MgZr4Zn intermetallic (space group P4/mmm, No. 123)
functional: r2SCAN
remark: doubtful: it relaxed to a cell whose proportions differ from the given one's by over 8%; without LO-TO splitting
highest phonon wavenumber at q = 0 (without LO–TO splitting): 229 1/cm

SrHfPt (space group P4/nmm)
functional: SevenNet-0 (machine-learned potential)
remark: doubtful: it relaxed to a cell whose proportions differ from the given one's by over 8%; without LO-TO splitting
highest phonon wavenumber at q = 0 (without LO–TO splitting): 152 1/cm

Ag5Cu (space group P-3m1)
functional: EAM (force field)
remark: without LO-TO splitting
highest phonon wavenumber at q = 0 (without LO–TO splitting): 199 1/cm

potassium sodium thorium oxide K2Na2ThO4 (space group C2/m, No. 12)
functional: MACE-MPA-0 (machine-learned potential)
remark: without LO-TO splitting
highest phonon wavenumber at q = 0 (without LO–TO splitting): 497 1/cm

Ba2PI (space group R-3m, No. 166)
functional: PBEsol
remark: without LO-TO splitting
highest phonon wavenumber at q = 0 (without LO–TO splitting): 206 1/cm

indium gallium aluminum oxide InGa2AlO6 (space group C2/c, No. 15)
functional: SevenNet-0 (machine-learned potential)
remark: without LO-TO splitting
highest phonon wavenumber at q = 0 (without LO–TO splitting): 707 1/cm

Mg2Ag3In intermetallic (space group P-3m1, No. 164)
functional: PBEsol
remark: without LO-TO splitting
highest phonon wavenumber at q = 0 (without LO–TO splitting): 234 1/cm

CdSnS2 (space group P63mc)
functional: PET-MAD-S 1.6 (machine-learned potential)
remark: without LO-TO splitting
highest phonon wavenumber at q = 0 (without LO–TO splitting): 307 1/cm

SrMg2Rh (space group R3m)
functional: PET-MAD-S 1.6 (machine-learned potential)
remark: without LO-TO splitting
highest phonon wavenumber at q = 0 (without LO–TO splitting): 326 1/cm

HfTiMoNi (space group F-43m)
functional: PBEsol
remark: without LO-TO splitting
highest phonon wavenumber at q = 0 (without LO–TO splitting): 242 1/cm

AgVF6 (space group C2/m)
functional: PBEsol
remark: without LO-TO splitting
highest phonon wavenumber at q = 0 (without LO–TO splitting): 621 1/cm

CaPdCuZn (space group R3m)
functional: PBEsol
remark: without LO-TO splitting
highest phonon wavenumber at q = 0 (without LO–TO splitting): 228 1/cm

CaBiS2Br (space group C2/m, No. 12)
functional: MACE-MPA-0 (machine-learned potential)
remark: without LO-TO splitting
highest phonon wavenumber at q = 0 (without LO–TO splitting): 305 1/cm

orthorhombic perovskite yttrium indium oxide
functional: MACE-MPA-0 (machine-learned potential)
remark: without LO-TO splitting
highest phonon wavenumber at q = 0 (without LO–TO splitting): 603 1/cm
experiment: YInO3 (P63cm): highest zone-centre phonon = 611 cm⁻¹ (powder, 295 K, Raman)

Ca3Pt4Ga2 (space group C2/m)
functional: PBEsol
remark: without LO-TO splitting
highest phonon wavenumber at q = 0 (without LO–TO splitting): 246 1/cm

barium titanium vanadium oxide BaTiV2O8 (space group C2/m, No. 12)
functional: r2SCAN
remark: without LO-TO splitting
highest phonon wavenumber at q = 0 (without LO–TO splitting): 964 1/cm

tantalum vanadium nitride Ta3VN4 (space group P-6m2, No. 187)
functional: SG4
remark: without LO-TO splitting
highest phonon wavenumber at q = 0 (without LO–TO splitting): 646 1/cm

barium cadmium antimonide Ba2CdSb2 (space group Cmc21, No. 36)
functional: MACE-MPA-0 (machine-learned potential)
remark: without LO-TO splitting
highest phonon wavenumber at q = 0 (without LO–TO splitting): 121 1/cm

Co2Pt3Ni (space group P-3m1)
functional: EAM (force field)
remark: without LO-TO splitting
highest phonon wavenumber at q = 0 (without LO–TO splitting): 249 1/cm

Sc4SiSe3 (space group I4/mmm, No. 139)
functional: SevenNet-0 (machine-learned potential)
remark: without LO-TO splitting
highest phonon wavenumber at q = 0 (without LO–TO splitting): 360 1/cm

francium niobium fluoride FrNbF6 (space group R-3, No. 148)
functional: PET-MAD-S 1.6 (machine-learned potential)
remark: without LO-TO splitting
highest phonon wavenumber at q = 0 (without LO–TO splitting): 630 1/cm

W6Mo (space group I4/mmm)
functional: SevenNet-l3i5 (machine-learned potential)
remark: without LO-TO splitting
highest phonon wavenumber at q = 0 (without LO–TO splitting): 187 1/cm

Ga4AlPSb4 (space group Imm2)
functional: PET-OMAD-S (machine-learned potential)
remark: without LO-TO splitting
highest phonon wavenumber at q = 0 (without LO–TO splitting): 366 1/cm

Hf3TaRh2 intermetallic (space group P4/mmm, No. 123)
functional: PBEsol
remark: without LO-TO splitting
highest phonon wavenumber at q = 0 (without LO–TO splitting): 187 1/cm